| Crystal | Space group | Case | lab value | Theory | Result |
|---|---|---|---|---|---|
| TiV2SiC4 | P3m1 | cell parameters taken from TiMo2SiC4 | - | DFT (LDA) | density of states within about 0.2 eV of the Fermi level 0.523 states/eV per atom |
| intermetallic Mo2IrRh | P4/mmm | - | - | DFT-HSE06 | bulk modulus 329 GPa |
| MgBeGe2P4 | I-4 | (110) in-plane biaxial strain of -1% | - | DFT-r2SCAN | lowest optical phonon at the zone centre (negative if imaginary) 122.2 cm⁻¹ |
| Sc2Co3Ga | R-3m | +1% uniaxial strain along [1-100] | - | DFT-r2SCAN | mean transverse strain -0.284 % |
| CaBi2SO3 | Cm | - | - | DD-r²SCANH | theoretical band gap 3.37 eV |
| MgSc2In | C2/m | - | - | DFT-HSE06 | theoretical band gap 0.00 eV |
| barium hafnium oxide Ba6HfO8 | Fm-3m | - | - | revPBE0+SOC | volume 21.0 Å³/atom |
| yttrium scandium oxide Y3Sc5O4 | C2 | - | - | MACE-MPA-0 (machine-learned potential) | transverse speed of sound in a polycrystal 3.383 km/s; elastic Debye temperature 433.3 K |
| intermetallic CaIn2Bi | C2/m | - | - | r²SCAN+SOC | volume 28.2 Å³/atom |
| intermetallic NbVMo2 | Imm2 | - | - | DFT-PBEsol | phonon-limited resistivity at 300 K 6.7 μΩ cm |
| intermetallic VCo | Pm-3m | - | - | WC+SOC | density of states within about 0.2 eV of the Fermi level 1.064 states/eV per atom; mean Fermi velocity 2.491 10⁵ m/s; largest spin moment on one atom 1.224 μB |
| lanthanum platinum telluride LaPtTe | P-6m2 | - | - | rev-vdW-DF2 | elastic constant C13 55.16 GPa; elastic constant C33 103.0 GPa; elastic constant C44 41.08 GPa; Poisson's ratio (Hill average) 0.327; longitudinal speed of sound in a polycrystal 3.680 km/s; transverse speed of sound in a polycrystal 1.867 km/s |
| Ni2Ta4S7O5 | Amm2 | - | - | DFT-r2SCAN | volume 18.6 Å³/atom |
| Pt2Ge2TeS | P2_1 | pressure: 20 GPa | - | PBE0-1/3+SOC | volume 16.7 Å³/atom |
| tantalum tungsten carbide TaW2C2 | Immm | - | - | DFT-HSE06 | lowest optical phonon at the zone centre (negative if imaginary) 120.2 cm⁻¹ |
| ScZrN2 | C2/m | - | - | DFT-HSE06 | volume 11.6 Å³/atom |
| Sc2OSeF2 | R-3m | cell parameters taken from Lu2OSeF2 | - | DFT-PBEsol | lowest optical phonon at the zone centre (negative if imaginary) 57.03 cm⁻¹; mean electronic relative permittivity 6.720; long-wavelength refractive index (mean over directions) 2.592 |
| intermetallic NbAlCo4 | F-43m | - | - | PET-OMat-S (machine-learned potential) | bulk modulus 205 GPa |
| Pd3PtIn4 | Pm | - | - | PET-MAD-S 1.6 (machine-learned potential) | volume 18.3 Å³/atom |
| Fe2Ni | Fd-3m | - | - | DFT-PBEsol | spin polarisation near the Fermi level -27.22 %; largest spin moment on one atom 2.022 μB |
| RuPtAl2 | P4/mmm | - | - | DFT-HSE06 | density of states within about 0.2 eV of the Fermi level 0.117 states/eV per atom |
| intermetallic Cr3Ga | Fm-3m | - | - | DFT-HSE06 | net moment 0.79 μB/atom |
| indium gallium arsenide In3Ga2As5 | Imm2 | - | - | DFT-HSE06 | theoretical band gap 0.58 eV |
| SrH4O2Br2 | C2/m | - | - | MS0 | mean electron mass 0.46 m_e |
| silver lead bromide AgPbBr3 | Pm | (001) in-plane biaxial strain of +2.4% | - | DFT-PBEsol | lowest optical phonon at the zone centre (negative if imaginary) 19.16 cm⁻¹; mean electronic relative permittivity 4.622; long-wavelength refractive index (mean over directions) 2.150 |
| delafossite copper gallium oxide | - | (10-10) in-plane biaxial strain of -0.5% | CuGaO2 (Pna21): optical gap 1.47 eV (at an unstated temperature, by diffuse reflectance, on a powder) | DFT-HSE06 | theoretical smallest direct gap 3.853 eV; energy relative to the unstrained cell 0.707 meV/atom; mean in-plane stress, positive in tension -2.079 GPa |
| Pd8SiGe3 | I4mm | - | - | DFT-r2SCAN | density of states within about 0.4 eV of the Fermi level 0.194 states/eV per atom; highest zone-centre vibration of the computed cell 386.1 cm⁻¹; energy of mixing from Pd2Si and Pd2Ge in the P4/nmm structure 1.952 meV/atom |
| MgScCu2 | Fm-3m | - | - | WC | density of states within about 0.2 eV of the Fermi level 0.692 states/eV per atom; mean Fermi velocity 4.916 10⁵ m/s |
| LaBiRuAlO6 | R3 | pressure: 6 GPa | - | PBEsol+SOC | density of states within about 0.2 eV of the Fermi level 0.439 states/eV per atom; largest spin moment on one atom 0.673 μB; largest orbital moment on one atom, in size 0.069 μB |
| AlNbO4 | F-43m | at 6 GPa | - | DFT-PBEsol | lowest optical phonon at the zone centre (negative if imaginary) -130.7 cm⁻¹; mean electronic relative permittivity 2.315; long-wavelength refractive index (mean over directions) 1.522; birefringence (extraordinary less ordinary index) 0.000 |
| indium bismuth tantalum oxide InBiTa2O8 | P-1 | (001) in-plane biaxial strain of -0.8% | - | DFT-HSE06 | lattice constant a 5.318 Å; lattice constant b 7.543 Å; lattice constant c 7.682 Å; density 8.920 g/cm³; mean distance to the nearest neighbour 1.973 Å; shortest distance from Bi to its first shell of neighbours 2.198 Å |
| Hf3S3SeTe2 | P31m | - | - | DFT (LDA) | density of states within about 0.2 eV of the Fermi level 0.185 states/eV per atom |